Crystal, Space group, System, experimental value, Functional, Remark, Result
RhCu7, "Fm-3m, no. 225", +2% biaxial strain in the (001) plane, -, GGA-PBEsol, -, "near-Fermi-level density of states (DOS, window half-width ≈ 0.2 eV) 0.445 states/eV per atom; elastic strain energy 3.425 meV/atom; average in-plane stress (σ_xx + σ_yy)/2 (tensile > 0) 2.370 GPa"
ordered AlP0.4As0.6, "I-4m2, no. 119", -, -, HLE17, -, optical absorption threshold at 10 per micron 3.548 eV; reflectivity at 589 nm 23.59 %; real part of the complex refractive index at 589 nm 2.889; extinction coefficient k at 589 nm 0.000; real part of the complex refractive index at 193 nm 1.819; extinction coefficient k at 193 nm 2.795
hexagonal tungsten trioxide, "P6/mmm, no. 191", +2% biaxial strain in the (11-20) plane, unstrained WO3 (P6/mmm): volume = 14.99 Å³/atom (diffraction), HSE, -, mean atomic volume 15.4 Å3/atom
As2WTe3, P-3m1, -, -, LDA (VWN), -, calculated bandgap energy 0.00 eV
rock-salt CsF, Fm-3m, -, -, GGA-PBEsol, -, m_e* 0.40 m_0
Mn2CoInN, P4/mmm, -1% biaxial strain in the (001) plane, -, r²SCAN, doubtful: the result may owe much to the strain of another method's geometry, total magnetic moment per atom 1.28 μB/atom
CsBe4As3, P4/mmm, -, -, r²SCAN, -, enthalpy of formation -0.36 eV/atom
CoPd3, Cmmm, -, "CoPd3 (phase not stated): saturation moment per atom = 0.85 μB (extrapolated to 0 K and infinite field, magnetic induction)", GGA-PBEsol, -, total magnetic moment per atom 0.76 μB/atom